Simulation summary

According to DFT (LDA), ScAuGa [P6₃/mmc] (remark: doubtful: it includes the strain energy of another functional's geometry) has a ΔEf of -0.78 eV per atom.
At the DFT-PBEsol level, Rb₂TeBr₂Cl₂I₂ [C2/m] shows a bulk modulus of 10 GPa.
According to mBEEF, a neutral Ti antisite on the W site (Ti(W)) in TiWB₂ [Pmc2₁] (32-atom supercell) has a DOS within ~0.4 eV of EF of 0.231 states/eV per atom.
According to SevenNet-l3i5 (machine-learned potential), the neutral O interstitial (Oᵢ) in Pd₅Te [Cmmm] (36-atom supercell, Pd-rich conditions) has a formation energy E_f of 0.30 eV.
At the DFT (r2SCAN) level, Zn substituting for Ni in LaNiO3 [Imma] (1 in 8) shows a DOS within ~0.4 eV of EF of 0.069 states/eV per atom, a spin polarization ratio near the Fermi energy of 76.64 % and a largest atomic spin magnetic moment of 1.348 Bohr magnetons.
According to optPBE-vdW, the neutral Cu interstitial (Cuᵢ) in Cs₃PdH₅ [P4/mbm] (36-atom supercell) has a calculated widest gap in the density of states around EF of 1.750 eV and a calculated E_LUMO − E_HOMO of 0.000 eV.
At the DFT (LDA) level, the neutral Li interstitial (Liᵢ) in Sn₄Ge₃ [P1] (28-atom supercell) shows a DOS within ~0.4 eV of EF of 0.160 states/eV per atom.
According to optPBE-vdW, LaCN₂F [Cmcm] (remark: doubtful: it includes the strain energy of another functional's geometry) has a ΔEf of -1.88 eV per atom.
At the hybrid DFT (HSE06) level, the (10-10) TaCrAlC surface [P6₃mc] (thickness t = 12.9 Å) shows a calculated energy gap of 0.00 eV.
According to DFT-PBEsol, CsRbNa₂Cu₂P₂ [Pm] (remark: doubtful) has an ε(0) of 12.9.
At the PBEsol+D3(BJ) level, Au5Ag [Cmmm] shows a calculated energy gap of 0.00 eV.
At the DFT (r2SCAN) level, Pt6PdSn [P4/mmm] shows a DOS within ~0.4 eV of EF of 0.934 states/eV per atom.
At the DD-r²SCANH level, a substitutional Si impurity at the Sb site (Si(Sb)) in RbSrSb [P4/nmm] (1 of 8 replaced) shows a calculated widest gap in the density of states around EF of 1.237 eV, a calculated E_LUMO − E_HOMO of 1.237 eV, a M_tot per cell of 1 Bohr magnetons and a largest atomic spin magnetic moment of 0.182 Bohr magnetons.
According to sX-LDA, the (11-20) surface of MgPbSe2 [R3m] (8.0 Å film) has an EA of 3.22 eV.
At the PET-MAD-S 1.6 (machine-learned potential) level, a neutral Hf monovacancy (V(Hf)) in a sheet of HfPtSe₂Te₂ (vs. pure elements, 36 atoms/cell) shows a formation energy E_f of 5.23 eV.
At the DFT (r2SCAN) level, the (010) surface of WRh5 [Amm2] (5.4 Å film) shows a calculated energy gap of 0.00 eV.
At the r²SCAN+rVV10 level, the (010) BaBi₂O₆ surface [Fddd] (thickness t = 6.1 Å) shows an EA of 4.83 eV.
According to DFT-PBEsol, a neutral Al monovacancy (V(Al)) (next to 4 Ag, 9 Al and 1 Sr) in SrAg₅Al₇ [Cm] (26-atom supercell) has a DOS within ~0.4 eV of EF of 0.309 states/eV per atom.
At the hybrid DFT (HSE06) level, a substitutional Li impurity at the Ag site (Li(Ag)) (next to 3 In and 6 Sr) in SrAgIn [P31m] (1 of 9 replaced) shows a ΔE_sub of 0.34 eV.
According to HSE06+D3(BJ), an isolated sheet of AsP [R-3m] (1-layer) has a calculated min. direct gap of 2.913 eV. As measured, bulk AsP (alloy, Cmce) has a band gap of 0.23 eV (FTIR absorption).
At the r²SCAN+SOC level, the (101) SrRh₂Sn₂ surface [I4/mmm] (thickness t = 8.2 Å) shows a DOS within ~0.2 eV of EF of 0.475 states/eV per atom.
According to HISS, the (001) CaCoF₄ surface [I4₁/a] (thickness t = 10.9 Å) has a largest atomic spin magnetic moment of 2.693 Bohr magnetons.
At the DFT (r2SCAN) level, a neutral Nb vacancy in Rb2NbSeCl5 [I4mm] (36-atom cell) shows an average nearest-neighbor outward relaxation at the defect site of -0.380 Å and a largest displacement of a host atom of 2.334 Å.
According to DFT-PBEsol, Rb₂KCoH₆ [Fm-3m] has a modulus of rigidity (Hill average) of 17.24 GPa, a Young's modulus (Voigt–Reuss–Hill average) of 42.51 GPa, an elastic constant C11 of 48.99 GPa, an elastic constant C12 of 15.31 GPa and an elastic constant C44 of 17.50 GPa.